Simulation summary

| compound | symmetry | case | method | remark | result | measured |
|---|---|---|---|---|---|---|
| zinc-blende SiGe | - | - | GGA-PBEsol | - | shear modulus (Hill average) 56.27 GPa; Young's modulus (Hill average) 137.3 GPa; elastic constant C11 137.7 GPa; elastic constant C12 53.58 GPa; elastic constant C44 68.39 GPa | - |
| TaNbC | P3m1, No. 156 | P3m1 order with 50% unlike pairs | r²SCAN | - | density of states within about 0.4 eV of the Fermi level 0.291 states/eV per atom; energy relative to the P3m1 order with 33% unlike pairs -1.762 meV/atom | - |
| pyrite-type NiAs2 | Pa-3 | - | GGA-PBEsol | - | calculated band gap 0.00 eV | NiAs2 (β, rammelsbergite, marcasite type, Pnnm): band gap = 0.05 eV (ceramic, thermal gap, approximate, from data at 400-500 K, resistivity vs temperature) |
| β-bismuth(I) iodide | - | +1% uniaxial strain along [100] | PBE+D3(BJ) | - | lattice constant a 14.61 Å; lattice constant b 4.362 Å; lattice constant c 10.56 Å; density 7.013 g/cm³; mean distance to the nearest neighbour 3.088 Å; shortest distance from Bi to its first shell of neighbours 3.037 Å | BiI (C2/m): a = 14.251, b = 4.43, c = 19.976 Å (single crystal, 300 K, single-crystal X-ray diffraction, on the paper's own axes) |
| HgZnSSe | P3m1, No. 156 | -0.8% biaxial strain in the (0001) plane | PET-MAD-S 1.6 (machine-learned potential) | - | energy relative to the unstrained cell 0.942 meV/atom; mean in-plane stress, positive in tension -0.776 GPa | - |
| monoclinic gallium sesquioxide | - | - | SevenNet-0 (machine-learned potential) | - | volume 11.0 Å³ per atom | volume = 10.44 Å³/atom (273 K, diffraction) |
| Pd3Nb2Se8 | Pbam | - | SevenNet-0 (machine-learned potential) | - | volume 24.6 Å³ per atom | - |
| Li2TaNbO6 | R-3 | +1.2% biaxial strain in the (0001) plane | MACE-MPA-0 (machine-learned potential) | - | energy relative to the unstrained cell 2.420 meV/atom; mean in-plane stress, positive in tension 2.881 GPa | - |
| Zr4S5Se3 | P3m1, No. 156 | - | PET-OMat-S+D3(BJ) (machine-learned potential) | - | lowest optical phonon at the zone centre (negative if imaginary) 21.48 cm⁻¹ | - |
| AlN | F-43m | +2% biaxial strain in the (111) plane | vdW-DF-C09 | without LO-TO splitting | top optical phonon 632 cm⁻¹ | AlN (F-43m): highest zone-centre phonon = 646 cm⁻¹ (film, infrared spectroscopic ellipsometry) |
| ZnSnO3 | R32 | +2.4% biaxial strain in the (0001) plane, other dimensions held | rigid-ion Morse (force field) | - | energy relative to the unstrained cell 14.05 meV/atom; mean in-plane stress, positive in tension 7.842 GPa | - |
| tungsten(IV) selenide | - | atomically thin sheet | HSEsol | - | calculated band gap 2.06 eV | - |
| InGaP2 | P3m1 | -1.5% biaxial strain in the (0001) plane | GGA-PBEsol | without LO-TO splitting | top optical phonon 372 cm⁻¹ | unstrained InGaP2 (alloy, F-43m): highest zone-centre phonon = 372 cm⁻¹ (infrared transmission) |
| Hf2VSnSe8 | P-3m1, No. 164 | - | r²SCAN | doubtful: it includes the strain energy of another functional's geometry | energy of formation -1.05 eV per atom | - |
| cubic perovskite barium metatitanate | - | +1% uniaxial strain along [111] | GGA-PBE | - | calculated smallest direct gap 1.820 eV | unstrained BaTiO3 (Pm-3m): band gap = 3.41 eV (thermal gap from high-temperature equilibrium conductivity (above 600 C), conductivity minimum vs PO2) |
| Sn2GeSe6 | - | sheet | DFT-LDA | - | ionization potential 5.97 eV | - |
| NbWMo2S8 | P3m1, No. 156 | - | GFN1-xTB (tight binding) | - | density of states within about 0.4 eV of the Fermi level 0.235 states/eV per atom | - |
| Ga3AlAs4 | Pmm2, No. 25 | +1% biaxial strain in the (100) plane | GFN1-xTB (tight binding) | - | lowest optical phonon at the zone centre (negative if imaginary) 57.42 cm⁻¹ | - |
| Ta3NbO10 | Pm, No. 6 | - | GGA-PBEsol | - | shortest distance from O to its first shell of neighbours 1.800 Å; longest distance from O to its first shell of neighbours 2.209 Å | - |
| Ba2HfZrO6 | P4/mmm, No. 123 | - | r²SCAN | - | mean electron mass 0.51 electron masses | - |
| Mg2LaNi9 | R-3m, No. 166 | - | optB88-vdW | - | density of states within about 0.4 eV of the Fermi level 0.995 states/eV per atom; largest spin moment on one atom 0.213 μB | - |
| FeAlF5 | Immm, No. 71 | +2.25% uniaxial strain along [010] | GGA-PBEsol | - | longest distance from Fe to its first shell of neighbours 1.929 Å; mean transverse strain -0.307 % | - |
| Hg2CrO4 | I4/mmm, No. 139 | - | GGA-PBE | - | lattice constant a 3.566 Å; lattice constant c 14.41 Å; density 9.373 g/cm³; mean distance to the nearest neighbour 2.076 Å | - |
| TaNbP2 | P-6m2, No. 187 | - | GGA-PBE | - | bulk modulus 193 GPa | - |
| HfMoO5 | Pm | +1.5% biaxial strain in the (001) plane | PW91 | doubtful | mean electron mass 1.04 electron masses | - |
| rock-salt lead monoselenide | - | -2% biaxial strain in the (001) plane | revTPSS | - | volume 27.9 Å³ per atom | unstrained PbSe (Fm-3m): volume = 28.67 Å³/atom (298 K, diffraction) |
| AlBN2 | Pmmn | - | DFT-LDA | doubtful | hole mass (harmonic mean over directions) 1.017 m_e | - |
| Al3PAs2 | P3m1, No. 156 | - | PBE0 | - | calculated smallest direct gap 3.665 eV | - |
| WMoS2Se2 | Pm, No. 6 | +3% biaxial strain in the (001) plane | HSE06@PBE | - | calculated smallest direct gap 1.294 eV | WMoS2Se2 (alloy, P63/mmc): optical gap = 1.74 eV (nanostructure, UV-Vis absorbance) |
| Co2PtNi5 | Cmmm, No. 65 | - | GGA-PBEsol | - | density of states within about 0.2 eV of the Fermi level 1.452 states/eV per atom; spin polarisation near the Fermi level -76.61 %; largest spin moment on one atom 1.710 μB | - |
| ditantalum pentoxide | Pbam, No. 55 | - | GGA-PBEsol | - | energy of formation -2.81 eV per atom | Ta2O5 (phase not stated): formation enthalpy = -489 kcal/mol (298 K) |
| IrO2 | P42/mnm | +2% uniaxial strain along [001], other dimensions held | PET-OMAD-S (machine-learned potential) | without LO-TO splitting | top optical phonon 749 cm⁻¹ | unstrained IrO2 (rutile, P42/mnm): highest zone-centre phonon = 752 cm⁻¹ (A1g, highest of Raman-active modes only, Raman scattering) |